Ir2BiSb5 in C2/m; r2SCAN+rVV10; heat of formation -0.3 eV/atom
tetragonal Mg7Zn5O12 in #123; DD-r2SCANH with spin-orbit coupling; theoretical Eg 5.2 eV
monoclinic Mn5O8 in #12, (001) face; DFT (r2SCAN) (remark: may be polar); surface energy σ 1.1 J m-2
tetragonal SnGe25Si14 in #81; DFT (r2SCAN); average volume per atom 22 A^3/atom
HgZn4Te3Se2 in P1; r2SCAN+rVV10; mass density 6.19 g/cm³; ΔE vs. competing phases 31 meV per atom; atomisation energy per atom 2.57 eV/atom
rhombohedral GeSi in #166, (10-11) face; DFT (r2SCAN); surface energy σ 1.3 J m-2
Bi2O5 in C2/c; hybrid DFT (HSE06); theoretical Eg 0.6 eV
orthorhombic Mo2NiB2 in #71; DFT (r2SCAN); average volume per atom 10 A^3/atom [experiment: volume = 10.23 Å³/atom (diffraction)]
Tb5SiSe4 in I4/m; DFT (r2SCAN); bulk modulus 81 GPa
ZrSi2N4 in P63/mmc, no spin; DFT (r2SCAN); theoretical Eg 1.9 eV
monoclinic AgHgCdTe3 in #12, (11-2) face; r2SCAN+rVV10; work function φ 5.1 eV
orthorhombic SiC in #39; r2SCAN, averaged at 300 K, over all directions; average effective mass of holes 0.92 m_0 [experiment: SiC (4H, P63mc): hole mass = 1 m_e (300 K)]
orthorhombic ScZr5Cu2Ga2Si7S2 in #59, (001) face, slab: large; DFT (r2SCAN); r2SCAN-calculated hydrogen adsorption energy ΔE_H 0.08 eV; r²SCAN adsorption energy of CO -0.88 eV; r²SCAN adsorption energy difference ΔE_H − ΔE_CO 0.97 eV
HfB2O5 in P21/c, interstitial Cl; r2SCAN, against HSE06's band edges; defect donor level below the conduction band edge 3.19 eV; EA − EV 3.17 eV; deepest defect transition level, from the nearer of the VBM and CBM 3.10 eV
cubic Cd4SiS4Cl4 in #216; hybrid DFT (HSE06); theoretical min. direct gap 2.09 eV; theoretical electronic band gap Eg with SOC included 2.07 eV
tetragonal MoZn4In8Sn3Sb16 in #115; r2SCAN+rVV10; heat of formation -0.1 eV/atom
BiTa7V7ReO40 in P1; r2SCANh; heat of formation -2.7 eV/atom
tetragonal La8PdGe5 in #82; DFT (r2SCAN); net spin moment 0.0 Bohr magnetons per atom
orthorhombic Y3Ni2RhSb3 in #62, (111) face, ISPIN = 1; DFT (r2SCAN); surface energy σ 1.1 J m-2
tetragonal Mg3BeS4 in #121; hybrid DFT (HSE06); theoretical min. direct gap 4.51 eV; mass density 2.14 g/cm³; ΔE vs. competing phases 57 meV per atom
triclinic V7(BO3)8 in #1; r2SCAN+U; bulk modulus 155 GPa
monoclinic Ni16CoSi7O32 in #8; r2SCAN+U, by a search for non-collinear orders; M_tot (noncollinear) 0.00 μB per formula unit
monoclinic Cu2HgSnSe2S2 in #5, (100) face; DFT (r2SCAN); surface energy σ 0.3 J m-2
tetragonal Ag2AlBSe4 in #82; r2SCAN+rVV10; mass density 5.48 g/cm³; ΔE vs. competing phases 33 meV per atom; atomisation energy per atom 3.80 eV/atom